First-principles data

1. BiSbSe3 in Pnma: HSE06+D3 calculated smallest direct band-gap energy E_g,dir 1.27 eV, calculated SOC-corrected band gap 0.86 eV, density ρ 7.24 g cm⁻³, energy above the lowest-energy combination of other phases -2 meV per atom
2. K4O5Pt in C2: DFT (r2SCAN) calculated smallest direct band-gap energy E_g,dir 0.28 eV
3. BaGaO6SbSr in F-43m: hybrid DFT (HSE06) calculated smallest direct band-gap energy E_g,dir 2.64 eV, calculated SOC-corrected band gap 2.63 eV
4. kesterite Ag2S4SiZn: hybrid DFT (HSE06) calculated smallest direct band-gap energy E_g,dir 3.02 eV; vs measured: Ag2S4SiZn (Pc): optical gap 3.28 eV (at an unstated temperature, by diffuse reflectance spectroscopy)
5. CaCu2O4 in Ibam: hybrid DFT (HSE06) calculated smallest direct band-gap energy E_g,dir 2.80 eV
6. Hf3Ni3Sb4 in I-43d: hybrid DFT (HSE06) calculated smallest direct band-gap energy E_g,dir 0.98 eV, calculated SOC-corrected band gap 0.71 eV
7. Ba3Se5V in Pnma: hybrid DFT (HSE06) calculated smallest direct band-gap energy E_g,dir 1.81 eV, calculated SOC-corrected band gap 1.78 eV
8. Bi3Br7Se in P3m1: hybrid DFT (HSE06) calculated smallest direct band-gap energy E_g,dir 3.15 eV